GW (G₀W₀@PBE) predicts that cubic CaTiO3 (Pm-3m) has a theoretical band gap of 3.37 eV. As measured, CaTiO3 (Pnma) has a band gap of 3.2 eV (powder, 295 K, UV-vis absorption).
HSE06@PBE predicts that In2AlGaO6 (Cm, monoclinic) (biaxial ε∥ = -0.8%, (001) plane) has a theoretical band gap of 3.30 eV.
LDA predicts that In3Ga2AlN6 (Cm, monoclinic) (ε_[001] = -1%, uniaxial) has a theoretical band gap of 0.60 eV.
LDA gives MgAl2SnO6 (R32, rhombohedral) (under 4 GPa) a theoretical band gap of 1.74 eV.
GW (G₀W₀@LDA) gives SnSiO4 (Cmmm, orthorhombic) (ε_[100] = -0.5%, uniaxial) a theoretical band gap of 3.89 eV.
GGA-PBE gives MgSnAs2 (Ima2, orthorhombic) a theoretical band gap of 0.00 eV.
HSE predicts that ScBi2FeO6 (R3, rhombohedral) (+2.25% biaxial (0001) strain at constant perpendicular cell length) (remark: not the ground state) has a theoretical band gap of 3.52 eV.
GGA-PBEsol gives Zn4Se3O (Cm) (on the lattice of Zn4S3O) a theoretical band gap of 0.18 eV.